LaNbO4 (I41/a), Re substituting for Nb, 1 in 8 by DFT-r2SCAN (remark: doubtful) → largest local spin magnetic moment μ_spin 0.930 Bohr magnetons
Rb2MnCl6 (Fm-3m) by vdW-DF-cx → largest local spin magnetic moment μ_spin 2.859 Bohr magnetons
Ca2MnSnSe4 (P2/m) by DFT-r2SCAN → largest local spin magnetic moment μ_spin 4.642 Bohr magnetons
Be3Mn4Si3O12S (P-43n) by optB88-vdW+U (remark: not the ground state) → largest local spin magnetic moment μ_spin 4.641 Bohr magnetons
CsCrVCl6 (P312) by BLYP+U → largest local spin magnetic moment μ_spin 3.028 Bohr magnetons
Li3MnO4 (Pmn2_1) by r²SCAN+rVV10 → largest local spin magnetic moment μ_spin 1.581 Bohr magnetons
CsTbS2 (R-3m) by HSE06+SOC → largest local spin magnetic moment μ_spin 5.832 Bohr magnetons, largest absolute orbital contribution to an atom's magnetic moment 1.203 Bohr magnetons
cubic perovskite SrSiO3, iridium substitutional on silicon, 1/8 substitution by DFT-r2SCAN (remark: doubtful: differences from other cells or methods may come from unequal k-meshes, smearings or other settings) → largest local spin magnetic moment μ_spin 0.431 Bohr magnetons
Sr2MnS2F2 (P-4m2) by DFT (LDA) → largest local spin magnetic moment μ_spin 3.848 Bohr magnetons
Ba2CuTeO6 (I4/mmm) by DFT-r2SCAN → largest local spin magnetic moment μ_spin 0.697 Bohr magnetons
Sc3VO6 (R-3) by AK13 → largest local spin magnetic moment μ_spin 1.975 Bohr magnetons
Zn2CrAl3O8 (R-3m) by DFT-r2SCAN → largest local spin magnetic moment μ_spin 2.578 Bohr magnetons
Ba2HoNbO6 (Fm-3m) by DFT-r2SCAN → largest local spin magnetic moment μ_spin 3.880 Bohr magnetons
MgLa2MnO6 (R-3) by DFT-PBEsol → largest local spin magnetic moment μ_spin 2.464 Bohr magnetons
KIrF6(11-20) slab (R-3m), 3.8 Å thick layer by r²SCAN+rVV10 → largest local spin magnetic moment μ_spin 1.063 Bohr magnetons
CoO8Cl2 (R-3), sheet, 1-layer-thick film by mBEEF → largest local spin magnetic moment μ_spin 2.700 Bohr magnetons
TiTaNb2Co8 (P-4m2) by DFT-PBEsol (remark: doubtful) → largest local spin magnetic moment μ_spin 0.285 Bohr magnetons
MgNi2O4 (I4_1/amd) by DFT (LDA) → largest local spin magnetic moment μ_spin 0.723 Bohr magnetons
KMnF3, (100) film, roughly 9 Å in thickness, outermost F sites occupied by Cl by DFT (LDA) → largest local spin magnetic moment μ_spin 4.578 Bohr magnetons
antarcticite (CaH12O6Cl2), nitrogen substitutional on oxygen (3-fold site), 1/12 substitution by DFT-r2SCAN (remark: doubtful: the result may have an error that comes from the set-up or the analysis) → largest local spin magnetic moment μ_spin 0.318 Bohr magnetons
InTaO4 (C2/m), tungsten substitutional on tantalum, 1/6 substitution by DFT-r2SCAN (remark: doubtful: two programs disagree under PBEsol) → largest local spin magnetic moment μ_spin 0.417 Bohr magnetons
Y2O2BrI (P4mm), selenium substitutional on bromine, 1/4 substitution by SCAN+rVV10 (remark: doubtful: differences from other cells or methods may come from unequal k-meshes, smearings or other settings) → largest local spin magnetic moment μ_spin 0.500 Bohr magnetons
MnPtSe4 (C2/m), sheet, 2 layers thick by DFT-HSE06 (remark: not the ground state) → largest local spin magnetic moment μ_spin 3.703 Bohr magnetons
Mn2HfWO8 (Cmmm) by DFT-r2SCAN (remark: not the ground state) → largest local spin magnetic moment μ_spin 3.704 Bohr magnetons
BaCu3O4 (Cmmm) by LDA+U → largest local spin magnetic moment μ_spin 0.002 Bohr magnetons
La2ScTiO6 (P21/c), (010) surface, 8.5 Å film by DFT-HSE06 → largest local spin magnetic moment μ_spin 0.719 Bohr magnetons
elpasolite K2NaFeF6 by optPBE-vdW → largest local spin magnetic moment μ_spin 4.145 Bohr magnetons
BaCrSeO6 (C2) by DFT-PBEsol → largest local spin magnetic moment μ_spin 1.804 Bohr magnetons
H2MnOCl2 (Pnma) by PBEsol+SOC → largest local spin magnetic moment μ_spin 4.466 Bohr magnetons, largest absolute orbital contribution to an atom's magnetic moment 0.001 Bohr magnetons
Rb2OsF6 (P-3m1), neutral vacancy on the rubidium sublattice, 27-site supercell by MS-B86bl (remark: doubtful: the cell's symmetry or starting geometry may have kept it from a lower structure) → largest local spin magnetic moment μ_spin 1.832 Bohr magnetons
GdSiO (C2/m) by DFT-r2SCAN → largest local spin magnetic moment μ_spin 6.905 Bohr magnetons
Fe3Ge (Fm-3m) by DFT-PBEsol → largest local spin magnetic moment μ_spin 2.563 Bohr magnetons [measured: Fe3Ge (Pm-3m): ordered moment 2.2 μB (for Fe, magnetization and Mossbauer spectroscopy)]